r2SCAN gives VW in Pm-3m, #221 a shear modulus of 60 GPa and a Young's modulus of 168 GPa.
r2SCAN gives AgCrF₆ in P-1, #2 a shear modulus of 16 GPa and a Young's modulus of 41 GPa.
r²SCAN+rVV10 predicts that Zr2N2S in P63/mmc has a shear modulus of 80 GPa and a Young's modulus of 207 GPa.
r2SCAN predicts that Ba3SrNb2O9 in P63/m has a shear modulus of 39 GPa and a Young's modulus of 102 GPa.
r2SCAN predicts that Nb₁₀C₇ in C2/m, #12 has a shear modulus of 137.7 GPa and a Young's modulus of 346 GPa.
r²SCAN+rVV10 gives silicon monoselenide in P2₁/c, #14 a shear modulus of 19 GPa and a Young's modulus of 46 GPa.
r2SCAN gives AgZn₃ in P-6m2, #187 a shear modulus of 38 GPa and a Young's modulus of 100 GPa.
r²SCAN+U predicts that pyrophanite (MnTiO3) in R-3 has a shear modulus of 69 GPa and a Young's modulus of 183 GPa.
r2SCAN predicts that rock salt strontium monotelluride has a shear modulus of 22 GPa and a Young's modulus of 56 GPa.
r2SCAN predicts that A15 Mo3Pt in Pm-3n has a shear modulus of 90 GPa and a Young's modulus of 244 GPa.
r2SCAN predicts that TaMoN in P4/nmm, #129 has a shear modulus of 184 GPa and a Young's modulus of 465 GPa.
r2SCAN gives Cu₂B₂SeS₃ in C2, #5 a shear modulus of 64 GPa and a Young's modulus of 163 GPa.
r2SCAN predicts that Ca₃Cu₆Zn₂ in Im-3m, #229 has a shear modulus of 28 GPa and a Young's modulus of 75 GPa.
r2SCAN predicts that Fe8Ga2Ge in C2/m has a shear modulus of 41 GPa and a Young's modulus of 112 GPa.
r2SCAN gives C15 NaPt₂ a shear modulus of 73 GPa and a Young's modulus of 187 GPa.
r2SCAN gives Nb₂Te₄O₁₃ in P-1, #2 a shear modulus of 36 GPa and a Young's modulus of 84 GPa.
r2SCAN gives Ba₄Cu₃Mn₂O₄S₄ in Ibam, #72 a shear modulus of 47 GPa and a Young's modulus of 119 GPa.
r²SCAN+rVV10 gives wurtz-stannite Ag₂CdGeS₄ a shear modulus of 15 GPa and a Young's modulus of 41 GPa.
r2SCAN gives MgPd₄ in I4/m, #87 a shear modulus of 52 GPa and a Young's modulus of 140 GPa.
r²SCAN+rVV10 predicts that Y₄Mg₃Rh₂ in P2/m, #10 has a shear modulus of 25 GPa and a Young's modulus of 65 GPa.
r²SCAN+U predicts that BaMnV₂O₈ in C2/m, #12 has a shear modulus of 36 GPa and a Young's modulus of 89 GPa.
PBEsol gives La4ON2 in R-3m a shear modulus of 22 GPa and a Young's modulus of 58 GPa.
r2SCAN gives thorium hexaboride in Pm-3m, #221 a shear modulus of 131 GPa and a Young's modulus of 323 GPa.
Experimentally, Sc (P63/mmc) has a shear modulus of 29.1 GPa (CRC handbook value) and a Young's modulus of 75.2 GPa (298 K). r²SCAN+rVV10 predicts that hcp Sc in P63/mmc has a shear modulus of 38 GPa and a Young's modulus of 93 GPa.